PET-OMAD-S (machine-learned potential) gives PdCuAl2 (Fm-3m) (remark: without LO-TO splitting) a maximum zone-center phonon frequency (no LO-TO splitting) of 277 1/cm.
r²SCAN predicts that Ta2Co2Ir3Rh (Fmmm) (remark: without LO-TO splitting) has a maximum zone-center phonon frequency (no LO-TO splitting) of 254 1/cm.
MACE-MPA-0+D3(BJ) (machine-learned potential) gives C2BiO3 (C2/m) (-0.8% biaxial strain in the (100) plane) (remark: without LO-TO splitting) a maximum zone-center phonon frequency (no LO-TO splitting) of 1753 1/cm.
HSE predicts that ordered AlGaS2.5Se0.5 (C2) (remark: without LO-TO splitting) has a maximum zone-center phonon frequency (no LO-TO splitting) of 399 1/cm.
MACE-MPA-0+D3(BJ) (machine-learned potential) gives BaLa2TiO6 (C2/m) (remark: without LO-TO splitting) a maximum zone-center phonon frequency (no LO-TO splitting) of 644 1/cm.
LDA gives SrBi2S4 (R-3m) (remark: without LO-TO splitting) a maximum zone-center phonon frequency (no LO-TO splitting) of 270 1/cm.
GGA-PBEsol gives CdPbF6 (R-3) (+3% biaxial strain in the (0001) plane) (remark: without LO-TO splitting) a maximum zone-center phonon frequency (no LO-TO splitting) of 524 1/cm.
LDA predicts that Ge3C (R3m) (remark: without LO-TO splitting) has a maximum zone-center phonon frequency (no LO-TO splitting) of 636 1/cm.
GGA-PBEsol predicts that Ba4MgTe5 (R-3m) (remark: without LO-TO splitting) has a maximum zone-center phonon frequency (no LO-TO splitting) of 198 1/cm.
HSE gives LaNi2As2 (I4/mmm) (-0.75% biaxial strain in the (001) plane) (remark: without LO-TO splitting) a maximum zone-center phonon frequency (no LO-TO splitting) of 241 1/cm.
GGA-PBEsol gives ordered Mg0.5Zn0.5O (P-3m1) (at 5 GPa) (remark: without LO-TO splitting) a maximum zone-center phonon frequency (no LO-TO splitting) of 666 1/cm.
HSE predicts that Hg2BC2 (I4/mmm) (remark: without LO-TO splitting) has a maximum zone-center phonon frequency (no LO-TO splitting) of 1442 1/cm.
LDA predicts that ordered Ga0.5Al0.5BSb2 (Pmm2) (+3% biaxial strain in the (001) plane) (remark: without LO-TO splitting) has a maximum zone-center phonon frequency (no LO-TO splitting) of 505 1/cm.
r²SCAN gives CsZnAs (C2/m) (at 4 GPa) (remark: without LO-TO splitting) a maximum zone-center phonon frequency (no LO-TO splitting) of 285 1/cm.
r²SCAN predicts that NaScAg2Cl6 (R3) (remark: without LO-TO splitting) has a maximum zone-center phonon frequency (no LO-TO splitting) of 284 1/cm.
BEEF-vdW predicts that W2Cu (P-3m1) (remark: without LO-TO splitting) has a maximum zone-center phonon frequency (no LO-TO splitting) of 192 1/cm.
PET-OMat-S (machine-learned potential) gives Ag2CdGeS4 (I-42m) (+2% uniaxial strain along [100]) (remark: without LO-TO splitting) a maximum zone-center phonon frequency (no LO-TO splitting) of 342 1/cm.
LDA predicts that Sn4PbSe5 (I4/m) (at 8 GPa) (remark: without LO-TO splitting) has a maximum zone-center phonon frequency (no LO-TO splitting) of 158 1/cm.
GGA-PBEsol gives Mn2Ge (P63/mmc) (-0.5% biaxial strain in the (0001) plane) (remark: without LO-TO splitting) a maximum zone-center phonon frequency (no LO-TO splitting) of 314 1/cm.
LDA gives γ-GaSe (R3m) (+4.5% shear strain between [11-20] and [1-100]) (remark: without LO-TO splitting) a maximum zone-center phonon frequency (no LO-TO splitting) of 316 1/cm. When unstrained GaSe (γ, R3m) is measured, the highest zone-centre phonon is 307.4 cm⁻¹ (single crystal, 298 K, A1 mode, Raman scattering).
GGA-PBEsol gives Hf3C2P (P-3m1) (remark: without LO-TO splitting) a maximum zone-center phonon frequency (no LO-TO splitting) of 617 1/cm.
LDA gives AgInSe2 (R-3m) (+1.5% biaxial strain in the (11-20) plane) (remark: without LO-TO splitting) a maximum zone-center phonon frequency (no LO-TO splitting) of 168 1/cm. As measured, unstrained AgInSe2 (I-42d) has a highest zone-centre phonon of 219 cm⁻¹ (single crystal, polarised far-infrared reflectivity at room temperature).
PET-OMat-S (machine-learned potential) predicts that In2SeBr4 (I4/mmm) (remark: without LO-TO splitting) has a maximum zone-center phonon frequency (no LO-TO splitting) of 157 1/cm.
GGA-PBEsol predicts that ZnIn2TiO6 (R3) (-1.5% uniaxial strain along [0001]) (remark: without LO-TO splitting) has a maximum zone-center phonon frequency (no LO-TO splitting) of 664 1/cm.